DFT results

D022 NbAl3 (I4/mmm) | DFT-PBEsol | volume 15.7 Å³/atom
B₂K₃NbO₁₂Ta₂ (Amm2) | DFT-r2SCAN | volume 13.2 Å³/atom
CdO₈W₂Zn (P2), (100) in-plane biaxial strain of +1.6% | DFT-PBE | volume 12.5 Å³/atom
AsNi₂P (P-6m2), (0001) in-plane biaxial strain of +2% | DFT-PBEsol | volume 13.3 Å³/atom
Ge₅Nb₂Ta₂W (R-3m) | DFT-PBE | volume 18.0 Å³/atom
MgPb₂Se₆Zn₃ (P31m) | DFT (LDA) | volume 26.4 Å³/atom
Mo₄SSeTe₆ (Pm) | PBE+D3(BJ) | volume 22.6 Å³/atom
Br₂Pb (R-3m), initial space group R-3m, form 2 | DFT (LDA) | volume 32.2 Å³/atom; vs experiment: Br2Pb (Pnma): volume 30.34 Å³/atom (diffraction)